Simulation summary

formula & space group & case & method & remark & result & lab value \\
\hline
Br$_{2}$Cl$_{4}$Cs$_{2}$Mn & #139 & - & PBEsol & - & energy of formation -1.48 eV/atom & - \\
As$_{3}$Ca$_{2}$N$_{8}$P & #1 & - & PBEsol & doubtful & hole mass (harmonic mean over directions) 1.386 m_e & - \\
TaTi$_{2}$ & #63 & - & r2SCAN & - & energy of formation 0.09 eV/atom & - \\
Co$_{2}$InZr & #71 & - & PBEsol & - & net moment 0.26 μB/atom & - \\
B$_{6}$TaW$_{2}$ & #166 & -1.5% uniaxial strain along [11-20], other dimensions held & PET-OMAD-S (machine-learned potential) & - & energy relative to the unstrained cell 3.752 meV/atom; uniaxial stress, positive in tension -9.108 GPa & - \\
AuHg2AlS4 & I-42m & - & HSE06 & - & volume 23.3 Å³/atom & - \\
Ag$_{2}$CoS$_{4}$Sn & #121 & - & r2SCAN & not the ground state & largest spin moment on one atom 2.384 μB & - \\
Bi2O2Se & I4/mmm & at 7.5 GPa & PBE0 & - & computed smallest direct gap 2.952 eV & - \\
AgPt$_{2}$Y$_{2}$ & #71 & - & r2SCAN & - & phonon-limited resistivity at 300 K 28.2 μΩ cm & - \\
CaCdTe$_{4}$Zn$_{2}$ & #160 & - & r2SCAN & - & lowest optical phonon at the zone centre (negative if imaginary) 15.22 cm⁻¹ & - \\
Cr$_{2}$MnTa & #216 & - & PBEsol & - & lowest optical phonon at the zone centre (negative if imaginary) 225.4 cm⁻¹ & - \\
CoGa$_{2}$Se$_{4}$ & #121 & - & PBEsol & - & net moment 0.00 μB/atom & - \\
AsCu$_{3}$S$_{2}$Se$_{2}$ & #5 & - & PBEsol & - & lowest optical phonon at the zone centre (negative if imaginary) 67.90 cm⁻¹ & - \\
ordered Cd$_{0.75}$Hg$_{0.25}$Te & #160 & - & r2SCAN & - & lowest optical phonon at the zone centre (negative if imaginary) 19.66 cm⁻¹ & - \\
CuInNO & #26 & - & r2SCAN+rVV10 & doubtful: it includes the strain energy of another functional's geometry & energy of formation -0.35 eV/atom & - \\
B$_{4}$BiPSb$_{2}$ & #160 & - & RPA@r2SCAN & - & energy of formation 0.31 eV/atom & - \\
CsMgAgSe2 & Cmme & - & PBEsol & - & mean electronic relative permittivity 5.167; long-wavelength refractive index (mean over directions) 2.273 & - \\
BAl3N2P2 & P3m1 & - & PBEsol & - & volume 14.1 Å³/atom & - \\
Mg2Sc6N & Fm-3m & - & LDA & - & energy of formation -0.52 eV/atom & - \\
AlRhRu & #63 & on the lattice of RuCoAl & HSE06 & - & lowest optical phonon at the zone centre (negative if imaginary) -92.17 cm⁻¹ & - \\
PbSiGe4 & Cc & - & PET-OMat-S (machine-learned potential) & - & transverse speed of sound in a polycrystal 2.441 km/s; elastic Debye temperature 272.2 K & - \\
CuIrNbRu & #47 & - & HSE06 & - & transverse speed of sound in a polycrystal 2.884 km/s; elastic Debye temperature 398.6 K & - \\
Cl$_{4}$K$_{2}$Se & #139 & - & PBEsol & - & volume 29.4 Å³/atom & - \\
InLaYZn & #216 & - & MS2 & - & density of states within about 0.2 eV of the Fermi level 0.830 states/eV per atom; mean Fermi velocity 2.820 10⁵ m/s & - \\
In$_{3}$Mg & #221 & - & PBEsol & - & phonon-limited resistivity at 300 K 7.5 μΩ cm & - \\
wurtzite AsGa & - & +2.25% shear strain between [0001] and [11-20] & bond-order (force field) & - & energy relative to the unstrained cell 1.356 meV/atom; shear stress 0.841 GPa & - \\
Al$_{3}$AsP$_{2}$ & #44 & +1.5% biaxial strain in the (100) plane, other dimensions held & PBEsol & - & mean distance to the nearest neighbour 2.407 Å; shortest distance from P to its first shell of neighbours 2.397 Å; longest distance from P to its first shell of neighbours 2.400 Å & - \\
Ir1 Li1 Se2 & R$\bar{3}$m & - & r2SCAN+D3(BJ) & - & lowest optical phonon at the zone centre (negative if imaginary) 123.2 cm⁻¹ & - \\
Pb2WO5 & C2/c & - & PBEsol & - & density 9.546 g/cm³; mean distance to the nearest neighbour 2.040 Å; lattice constant a 11.05 Å; lattice constant b 5.898 Å; lattice constant c 7.749 Å; β of the conventional cell 110.9 ° & a = 14.1, b = 5.858, c = 12.688 Å (single crystal, 297 K, single-crystal X-ray diffraction, on the paper's own axes) \\
BrH$_{3}$Si & #36 & at 1 GPa & PBE0 & - & computed smallest direct gap 6.808 eV & - \\
LaHSe2 & P21/m & - & HSE12s & - & computed band gap 2.82 eV & - \\
ilmenite-type ZnTiO3 & R-3 & +1.2% biaxial strain in the (0001) plane & LDA+U & - & volume 10.2 Å³/atom & - \\